Within DFT-PBEsol, Ta2VMoGa2 in P-4m2, #115 (on the lattice of Hf2VMoGa2) (remark: without LO-TO splitting) is found to have a highest zone-center phonon of 269 cm-1.
Within DFT-PBEsol, TiMo5 in Cmmm (on the lattice of VMo5) (remark: without LO-TO splitting) is found to have a highest zone-center phonon of 298 cm-1.
LiAgGa2S4 in I-42m, #121 (+1.2% biaxial strain in the (001) plane) was studied in DFT (LDA) (remark: without LO-TO splitting), where its highest zone-center phonon equals 449 cm-1.
In the lab, ZnS (F-43m) shows a highest zone-centre phonon of 277.5 cm⁻¹ (16 K, Raman scattering). Within r2SCAN+D3(BJ), 4H-ZnS (remark: without LO-TO splitting) is found to have a highest zone-center phonon of 347 cm-1.
Within MACE-MPA-0+D3(BJ) (machine-learned potential), Ba2CuAgCd2S5 in Cm (+1.5% biaxial strain in the (001) plane) (remark: without LO-TO splitting) is found to have a highest zone-center phonon of 288 cm-1.
BaMgZnAl in F-43m, #216 (at 1.5 GPa) was studied in DFT-HSE06 (remark: without LO-TO splitting), where its highest zone-center phonon equals 202 cm-1.
Within DFT-HSE06, BiAsO4 in I41/a, #88 (remark: without LO-TO splitting) is found to have a highest zone-center phonon of 829 cm-1.
Experimentally, Ge0.25Si0.75 (diamond-type random alloy, Fd-3m) has a highest zone-centre phonon of 502 cm⁻¹ (film, 300 K, Raman scattering). ordered Ge0.25Si0.75 in I-42d, #122 (-1.5% uniaxial strain along [100]) was studied in DFT-r2SCAN (remark: without LO-TO splitting), where its highest zone-center phonon equals 505 cm-1.
Ca2Zn2SiGe in P-6m2, #187 was studied in DFT-PBEsol (remark: without LO-TO splitting), where its highest zone-center phonon equals 312 cm-1.
Within DFT-PBEsol, FeCu4S4 in I-42m (at 3 GPa) (remark: without LO-TO splitting) is found to have a highest zone-center phonon of 396 cm-1.
Within MACE-MPA-0 (machine-learned potential), Cd2YPO6 in R-3, #148 (remark: without LO-TO splitting) is found to have a highest zone-center phonon of 733 cm-1.
ZrTaSi in P-62m, #189 was studied in MACE-MPA-0 (machine-learned potential) (remark: without LO-TO splitting), where its highest zone-center phonon equals 449 cm-1.
Within PET-OMat-S (machine-learned potential), TiIr2Ga in P4/mmm, #123 (remark: without LO-TO splitting) is found to have a highest zone-center phonon of 287 cm-1.
Within DFT-HSE06, Y2CuSn in P4/mmm (on the lattice of Y2AgSn) (remark: without LO-TO splitting) is found to have a highest zone-center phonon of 180 cm-1.
SnF4 in I-43m, #217 (at 6 GPa) was studied in r2SCAN+D3(BJ) (remark: without LO-TO splitting), where its highest zone-center phonon equals 611 cm-1.
Sr2IrH5 in I4mm, #107 was studied in DFT-PBEsol (remark: without LO-TO splitting), where its highest zone-center phonon equals 1945 cm-1.
Experiment gives unstrained MgWO4 (wolframite, P2/c) a highest zone-centre phonon of 916.8 cm⁻¹ (298 K, highest Raman-active mode, Ag; infrared modes not listed, Raman spectroscopy). Within DFT-r2SCAN, wolframite-type MgWO4 (+1.6% biaxial strain in the (001) plane, other dimensions held) (remark: without LO-TO splitting) is found to have a highest zone-center phonon of 902 cm-1.
Within DFT-PBEsol, ZnTlAlS4 in I-4 (remark: without LO-TO splitting) is found to have a highest zone-center phonon of 430 cm-1.
Within DFT-PBEsol, SnVGe2 in Pmc21, #26 (remark: without LO-TO splitting) is found to have a highest zone-center phonon of 320 cm-1.
CuAl2-type In2Cu in I4/mcm was studied in DFT-r2SCAN (remark: without LO-TO splitting), where its highest zone-center phonon equals 166 cm-1.
SrAl2P2 in P63/mmc, #194 was studied in optPBE-vdW (remark: without LO-TO splitting), where its highest zone-center phonon equals 431 cm-1.
Within PET-MAD-S 1.6+D3(BJ) (machine-learned potential), Sr2PtSe in R-3m, #166 (remark: without LO-TO splitting) is found to have a highest zone-center phonon of 170 cm-1.
In2HfBr2I4 in C2/m, #12 was studied in DFT-r2SCAN (remark: without LO-TO splitting), where its highest zone-center phonon equals 202 cm-1.
NiCuTe in F-43m, #216 (-2% biaxial strain in the (001) plane) was studied in DFT (LDA) (remark: without LO-TO splitting), where its highest zone-center phonon equals 236 cm-1.
Within MACE-MPA-0 (machine-learned potential), Al4N2PAs in R3m (remark: without LO-TO splitting) is found to have a highest zone-center phonon of 651 cm-1.
CdPbF6 in R-3, #148 (on the lattice of MgPbF6) was studied in DFT-PBEsol (remark: without LO-TO splitting), where its highest zone-center phonon equals 530 cm-1.
CsRbPdCl4 in Pmmm was studied in LC-ωPBE (remark: without LO-TO splitting), where its highest zone-center phonon equals 339 cm-1.
Te2Se in R3m, #160 (-1.2% biaxial strain in the (0001) plane) was studied in rev-vdW-DF2 (remark: without LO-TO splitting), where its highest zone-center phonon equals 199 cm-1.
In the lab, CO2 (alpha-CO2 (cubic), Pa-3) shows a highest zone-centre phonon of 2344 cm⁻¹ (film, 65 K, infrared transmission spectroscopy). CO2 in P42/mnm, #136 was studied in SevenNet-0+D3(BJ) (machine-learned potential) (remark: without LO-TO splitting), where its highest zone-center phonon equals 2310 cm-1.
phi-AgIn2 in I4/mcm (at 2 GPa) was studied in HISS (remark: without LO-TO splitting), where its highest zone-center phonon equals 195 cm-1.
Ti3MoIr2 in Cmmm, #65 was studied in PET-MAD-S 1.6 (machine-learned potential) (remark: without LO-TO splitting), where its highest zone-center phonon equals 288 cm-1.
Within HSE12s, Au2AgIn2Sn in P-4m2, #115 (-2.25% biaxial strain in the (001) plane) (remark: without LO-TO splitting) is found to have a highest zone-center phonon of 149 cm-1.